Simulation summary

When Na2HCl (P4/mbm) is calculated with DFT-PBEsol (remark: doubtful: it includes the strain energy of another functional's geometry), the E_f is -0.88 eV atom⁻¹.
We ran DFT-r2SCAN on H3Cu2O3Br (R-3m, No. 166) and found that its E_f is -0.82 eV atom⁻¹. In experiments on CuBr2(Cu(OH)2)3 (phase not stated), the formation enthalpy is -378.1 kcal/mol (single crystal, 298 K).
When Ga3LuTe4 (I422, No. 97) is calculated with DFT-r2SCAN, the E_f is -0.40 eV atom⁻¹.
When Sc4Se3Te3 (P2/m, No. 10) is calculated with SevenNet-l3i5 (machine-learned potential) (remark: doubtful: it includes the strain energy of another functional's geometry), the E_f is -1.41 eV atom⁻¹.
We ran WC on Ru2PbSrO6 (I-42m, No. 121) (remark: doubtful: it includes the strain energy of another functional's geometry) and found that its E_f is -1.55 eV atom⁻¹.
When YSc2N3 (C2/c) is calculated with DFT (LDA) (remark: doubtful: it includes the strain energy of another functional's geometry), the E_f is -2.27 eV atom⁻¹.
We ran MACE-MPA-0+D3(BJ) (machine-learned potential) on gamma-silicon nitride and found that its E_f is -1.20 eV atom⁻¹. Measurements on it find a formation enthalpy of -776 kJ/mol (powder, oxide melt drop solution calorimetry).
When CoNi2Ge6 (I4/mmm) is calculated with PET-OMat-S (machine-learned potential), the E_f is -0.17 eV atom⁻¹.
When Pt3S2Se4 (C2/m, No. 12) (C2/m-ordered, unlike-pair fraction 50%) is calculated with PBE+D3(BJ), the E_f is -0.40 eV atom⁻¹.
When KHgAs (P63/mmc) is calculated with WC (remark: doubtful: it includes the strain energy of another functional's geometry), the E_f is -0.45 eV atom⁻¹.
When SnCdO2 (P4mm, No. 99) is calculated with DFT (LDA), the E_f is -1.20 eV atom⁻¹.
We ran PW91 on AlBa2PSe6 (P4/mmm, No. 123) (remark: doubtful: it includes the strain energy of another functional's geometry) and found that its E_f is -0.89 eV atom⁻¹.